First-principles data

PET-OMAD-S (machine-learned potential) run on cubic BaF2 [Fm-3m] finished: volume = 19.5 Å³ per atom [observed: volume = 19.86 Å³/atom (diffraction)]
DFT-PBEsol run on In2MgGeN4 [I-4] finished: volume = 13.5 Å³ per atom
optB88-vdW run on Be [P6_3/mmc], under uniaxial strain of -2.4% in the [0001] direction finished: volume = 7.8 Å³ per atom [observed: unstrained Be (P63/mmc): volume = 8.11 Å³/atom (diffraction)]
DFT-PBE run on zinc-blende AlAs, under uniaxial strain of +0.75% in the [111] direction finished: volume = 23.6 Å³ per atom [observed: unstrained AlAs (F-43m): volume = 22.67 Å³/atom (diffraction)]
vdW-DF-cx run on KLiTe [P4/nmm], +2% uniaxial strain along [001] finished: volume = 30.1 Å³ per atom [observed: unstrained KLiTe (P4/nmm): volume = 30.12 Å³/atom (diffraction)]
DFT (LDA) run on Ti2CSn MAX phase [P6_3/mmc], under uniaxial strain of +1% in the [0001] direction finished: volume = 14.4 Å³ per atom
DFT-PBEsol run on antifluorite Li2Se, -2% biaxial strain parallel to (111) finished: volume = 17.0 Å³ per atom [observed: unstrained Li2Se (Fm-3m): volume = 18.05 Å³/atom (diffraction)]
DFT-PBE run on Cu [Fm-3m], under uniaxial strain of +2% in the [111] direction finished: volume = 12.0 Å³ per atom [observed: unstrained Cu (Fm-3m): volume = 11.83 Å³/atom (diffraction)]
PET-OMat-S (machine-learned potential) run on body-centered cubic Rb finished: volume = 90.2 Å³ per atom [observed: volume = 88.56 Å³/atom (90 K, diffraction)]
DFT-r2SCAN run on SnCa3N [Pm-3m] finished: volume = 23.3 Å³ per atom
DFT-r2SCAN run on zinc-blende GaAs [F-43m] finished: volume = 22.9 Å³ per atom [observed: volume = 22.59 Å³/atom (diffraction)]
GFN1-xTB (tight binding) run on ordered Ge0.25Si0.75 [Fmm2] finished: volume = 23.7 Å³ per atom